DFT results

According to DFT-r2SCAN, the (100) surface of In₅PAs₄ (No. 119) (film thickness 6.5 Å) has an electron affinity of 4.39 eV. According to rev-vdW-DF2, a sheet of SiH (P-3m1) (4 layers) has an electron affinity of 3.28 eV. According to PBE+D3(BJ), a 2D sheet of 2H-stannic sulfide (3-layer stack) has an electron affinity of 5.18 eV. In experiments on SnS2 (P-3m1), the electron affinity is 4.16 eV (single crystal, 300 K, slight surface contamination, possible band bending, XPS and IPES). At the PBE+D4 level, the (112̄0) surface of Ga₂AlAs₃ (No. 156) (film thickness 4.1 Å) shows an electron affinity of 3.46 eV. According to DFT-PBEsol, the (10-10) surface of CsTlI2 (P-3m1) (13.5 Å film) has an electron affinity of 2.75 eV. At the HSEsol level, the (100) surface of HfTiO4 (Pmn21) (7.8 Å film) shows an electron affinity of 3.06 eV. According to DFT-r2SCAN, the (112̄0) surface of GaAlO₃ (No. 148) (film thickness 7.4 Å) has an electron affinity of 4.27 eV. According to DFT-PBEsol, the (112̄0) surface of PbSnSeTe (No. 160) (film thickness 6.6 Å) has an electron affinity of 4.10 eV. At the DFT-PBEsol level, the (010) surface of Ga4As3Sb (Cm) (6.1 Å film) shows an electron affinity of 4.54 eV. According to DFT-PBE, a (001) film of ScN (about 14 Å thick) has an electron affinity of 3.56 eV. At the rev-vdW-DF2 level, the (11-20) surface of LaYO3 (P3m1) (3.8 Å film) shows an electron affinity of 1.89 eV. At the PBE+D3(BJ) level, a 2D sheet of 4H-gallium monoselenide (1 monolayer) shows an electron affinity of 3.82 eV. When GaSe (phase not stated) is measured, the electron affinity is 3.35 eV. According to HSE06@PBE, the (112̄0) surface of 2H-gallium monoarsenide (film thickness 8.0 Å) has an electron affinity of 3.54 eV. In experiments on GaAs (cubic, F-43m), the electron affinity is 4.07 eV. According to rVV10, the (001) surface of rutile MgF2 (P42/mnm) (13.7 Å film) has an electron affinity of 2.10 eV. At the DFT-PBEsol level, a P-for-S substitution in a sheet of indium(II) sulfide (with 5.56% phosphorus) shows an electron affinity of 5.78 eV. At the DFT-r2SCAN level, a neutral Te antisite on the Se site (site 2 of 3) in a sheet of InSb₃Se₃Te₃ (periodic cell with 20 atoms) shows an electron affinity of 4.64 eV. According to DFT-PBEsol, a (101̄0)-oriented film of gallium(III) antimonide (thickness ≈ 8 Å, As substituted for the outermost Sb) has an electron affinity of 4.45 eV. According to DFT-r2SCAN, the (010) surface of SnSiO₄ (No. 7) (film thickness 16.0 Å) has an electron affinity of 5.41 eV. According to DFT-r2SCAN, the (100) surface of barium zirconium oxide (No. 140) (film thickness 6.0 Å) has an electron affinity of 0.87 eV. At the DFT-PBE level, the (11-20) surface of CuPt-ordered InAlP2 (R3m) (6.0 Å film) shows an electron affinity of 4.84 eV. According to DFT (LDA), a Si-for-As substitution (site 3 of 3) in a sheet of Ge₂AsP (with 16.7% silicon) (remark: doubtful) has an electron affinity of 5.29 eV. According to HSE06@PBE, the (100) surface of SnGeO₄ (No. 113) (film thickness 6.9 Å) has an electron affinity of 5.89 eV. According to DFT-PBE, the (112̄0) surface of wurtzite cadmium monosulfide (No. 186) (film thickness 6.3 Å) has an electron affinity of 4.11 eV. When CdS (P63mc) is measured, the electron affinity is 4.8 eV (single crystal, photoemission). According to DFT-r2SCAN, the (110) surface of zinc-blende InP (F-43m) (4.2 Å film) has an electron affinity of 3.52 eV. In experiments on it, the electron affinity is 4.4 eV ((110) face, derived from the photoelectric threshold). According to AM05, the (010) surface of AlTaO4 (Pbcn) (5.6 Å film) has an electron affinity of 3.00 eV. According to DFT (LDA), the (010) surface of Cd₂ZnSTe₂ (No. 8) (film thickness 6.6 Å) has an electron affinity of 4.24 eV. According to rev-vdW-DF2, a 2D sheet of WMoTe₄ (No. 51) (1 monolayer) has an electron affinity of 3.89 eV. At the DFT-PBE level, the (010) surface of H-lanthanum orthoborate (film thickness 7.7 Å) shows an electron affinity of 2.58 eV. According to DFT-r2SCAN, the (110) surface of LaSO (No. 64) (film thickness 10.7 Å) has an electron affinity of 1.60 eV. At the PBEsol+U level, the (100) surface of titanium orthosilicate (No. 65) (film thickness 9.4 Å) shows an electron affinity of 6.47 eV. At the DFT (LDA) level, a 2D sheet of SO₆I₂ (No. 15) (1 monolayer) shows an electron affinity of 5.46 eV. At the HSE06@PBE level, the (112̄0) surface of HgZnS₂ (No. 160) (film thickness 7.9 Å) shows an electron affinity of 4.23 eV.